Zr2CTe [R-3m] | PBEsol | average volume per atom: 17.9 Å³/atom
HgGa2Se2 [R-3m] | DD-RSH-CAM with spin-orbit coupling | computed bandgap: 1.89 eV
Zr3NiO [Cmcm] | r2SCAN | average volume per atom: 16.0 Å³/atom
Ag3Cd3Ga11Te20 [R3] | r2SCAN+rVV10 | crystal density: 5.94 g/cm^3 | energy relative to competing phases: 34 meV/atom | cohesive energy E_c: 2.98 eV per atom
MgSnP2 [I-42d] | r2SCAN | bulk modulus: 63 GPa
γ-Zn3(PO4)2 [P21/c], temperature: 300 | Boltzmann equation in PET-MAD, on a structure that the potential relaxed and DFT didn't | off-diagonal fraction κ_OD/κ_L at room temperature (phonon Boltzmann transport, MLFF): 32.00 % | Γ_4ph/Γ_total of heat-carrying modes (300 K, BTE, ML potential): 20.0 % | MFP below which phonons contribute 50% of κ_lat at room temperature (ML potential, BTE): 3.8 nm | phonon thermal conductivity along a at room temperature from the BTE with MLIP force constants: 1.41 W/m·K | κ_L along b at room temperature (BTE, MLIP): 0.91 W/m·K | MLIP-based BTE lattice thermal conductivity along c at room temperature: 1.47 W/m·K
KGaV2O7 [P21] | r2SCAN+U | G: 13 GPa | elastic modulus: 32 GPa
Cs3AlBi2 [P2_1/c] | r2SCAN+rVV10 | maximum directional lattice thermal conductivity at room temperature from the Boltzmann transport equation with r2SCAN: 0.19 W/m·K
potassium iodide [Fm-3m] | r2SCAN+rVV10 | average volume per atom: 43.0 Å³/atom [measured: volume 43.78 Å³/atom (diffraction)]
Ba2TaO4 [I4/mmm] | the Boltzmann equation for a metal (r2SCAN, scaled by Ziman's formula, with PBEsol's spin-orbit correction) | r2SCAN Ziman electron-phonon resistivity at 77 K, SOC-corrected where applicable: 4.44 uOhm cm
La2BiO2 [Cmce] | r2SCAN+rVV10 | mean sound velocity (Debye average): 2.35 km s⁻¹ | max. P-wave velocity V_P over all directions: 4.20 km s⁻¹ | speed of the slowest acoustic mode in its slowest direction: 1.71 km s⁻¹ | Z_ac (polycrystalline): 27.5 MRayl | amorphous limit of the lattice thermal conductivity at room temperature from the Cahill model: 0.52 W/m·K
AgCu2Sc3S6 [P31m] | r2SCAN | G: 29 GPa | elastic modulus: 78 GPa